Computed values

We ran GGA-PBEsol on the (110) surface of thortveitite-type Sc2Ge2O7 (C2/m) (15.4 Å film) and found that its IP is 7.32 eV.

When LaLu7Si8O28 (P1, triclinic) is calculated with GGA-PBEsol, the shear modulus (VRH average) is 69.65 GPa, the modulus of elasticity (Hill average) is 182.3 GPa, the maximum zone-centre vibrational frequency of the computational cell is 1039 cm⁻¹, the mixing enthalpy with respect to P43212 Lu2Si2O7 and P43212 La2Si2O7 is 9.892 meV atom⁻¹, the νH is 0.309 and the longitudinal sound velocity vl (polycrystalline) is 6.243 km s⁻¹.

We ran r²SCAN+rVV10 on a sheet of AsSe2 (C2/m) (1 layer) and found that its formation enthalpy is 0.02 eV atom⁻¹.

We ran GGA-PBEsol on a neutral In vacancy in Pd3Au2In2 (R-3m) (28-atom cell) and found that its density of states N(E) averaged over approximately EF ± 0.4 eV is 0.399 states/eV per atom.

When SrRu2O6 (P-31m) is calculated with r²SCAN, the shear modulus (VRH average) is 39.85 GPa, the modulus of elasticity (Hill average) is 106.0 GPa, the single-crystal elastic constant C11 is 230.1 GPa, the single-crystal elastic constant C12 is 144.9 GPa, the single-crystal elastic constant C13 is 60.26 GPa and the single-crystal elastic constant C33 is 94.49 GPa.

We ran DD-RSH-CAM on a potassium dopant on a lanthanum site in double perovskite MgLa2GeO6 (sublattice concentration 1/6) and found that its theoretical maximum gap around the Fermi energy is 4.599 eV, its theoretical energy of the lowest unoccupied state relative to the highest occupied state is 0.674 eV, its net μ_spin per cell is 2 μB and its largest on-site spin moment is 0.534 μB.

We ran r²SCAN on a neutral Y vacancy in YPd6Al (P4/mmm) (32-atom cell) and found that its density of states N(E) averaged over approximately EF ± 0.4 eV is 0.727 states/eV per atom.

When rhombohedral lanthanum aluminate (R-3c, rhombohedral) is calculated with HSE06, the theoretical bandgap is 5.50 eV. As measured, it has a band gap of 5.6 eV (single crystal, optical measurement).

When Bi3PS3 (P2_1/m, monoclinic) is calculated with r²SCAN-L, the theoretical maximum gap around the Fermi energy is 0.839 eV and the theoretical energy of the lowest unoccupied state relative to the highest occupied state is 0.839 eV.

When a lutetium dopant on a gadolinium site in gadolinium vanadate (I4_1/amd, tetragonal) (sublattice concentration 1/6) is calculated with GGA-PBEsol, the net μ_spin per cell is 35 μB and the largest on-site spin moment is 6.874 μB.

We ran LDA+SOC on RhTeBr (P3m1, trigonal) and found that its single-crystal elastic constant C13 is 23.56 GPa, its single-crystal elastic constant C33 is 26.82 GPa, its single-crystal elastic constant C44 is 13.13 GPa and its νH is 0.288.

We ran HSE03 on Ge substituting for Al (next to 8 Al and 4 Ti) in Ti2AgAl5 (P4/mmm) (1 in 20) and found that its density of states N(E) averaged over approximately EF ± 0.4 eV is 0.360 states/eV per atom.

We ran r²SCAN on MgZn5SSe5 (Cm, monoclinic) and found that its lattice parameter along the a axis is 17.45 Å, its lattice parameter b is 4.002 Å and its c-axis lattice parameter is 8.026 Å.

We ran GGA-PBEsol on the neutral oxygen self-interstitial in MgCu6O8 (Fm-3m, cubic) (30-atom simulation cell, with respect to the elemental phases) and found that its formation energy is 0.89 eV.

When BaNi3 (P6_3/mmc, hexagonal) is calculated with GGA-PBEsol, the average volume per atom is 18.7 A^3/atom.

We ran HSE06 on La2Mn2O3Se2(100) surface (I4/mmm, tetragonal) (thickness t = 4.0 Å) (remark: not the ground state; doubtful: it includes the strain energy of another functional's geometry) and found that its surface formation energy is 0.60 J/m^2.

We ran MACE-MPA-0 (machine-learned potential) on ordered AgInSe1.25S0.75 (P1, triclinic) and found that its bulk modulus K is 43 GPa.

We ran MGGAC on the (100) surface of Sc3SnO (P4/mbm) (6.2 Å film) and found that its theoretical bandgap is 0.00 eV.

We ran PET-MAD-S 1.6 (machine-learned potential) on Pd4Au3(110) surface (Immm, orthorhombic) (thickness t = 11.4 Å) and found that its surface formation energy is 1.26 J/m^2.

We ran r²SCAN+D3(BJ) on an aluminum dopant on a zinc site (site 3 of 3) in CaZn11 (I4_1/amd, tetragonal) (sublattice concentration 1/22) (remark: doubtful: it includes the strain energy of another functional's geometry) and found that its ΔE_sub is 0.17 eV.

When Sc5ZrP6(010) surface (C2/m, monoclinic) (thickness t = 16.7 Å) is calculated with HSE06, the theoretical bandgap is 0.00 eV.

When the (010) surface of W2Mo2Co (Cm) (6.3 Å film) is calculated with r²SCAN, the surface formation energy is 3.26 J/m^2.

We ran r²SCAN0 on zircon-type LuVO4 (I41/amd) and found that its theoretical maximum gap around the Fermi energy is 5.513 eV and its theoretical energy of the lowest unoccupied state relative to the highest occupied state is 5.513 eV. Measurements on LuVO4 (I41/amd) find a band gap of 3.8 eV (single crystal).

We ran HSE06 on a gallium dopant on a silicon site in johannsenite (CaMnSi2O6) (sublattice concentration 1/8) (remark: not the ground state) and found that its theoretical maximum gap around the Fermi energy is 2.720 eV, its theoretical energy of the lowest unoccupied state relative to the highest occupied state is 0.372 eV, its net μ_spin per cell is 19 μB and its largest on-site spin moment is 4.407 μB.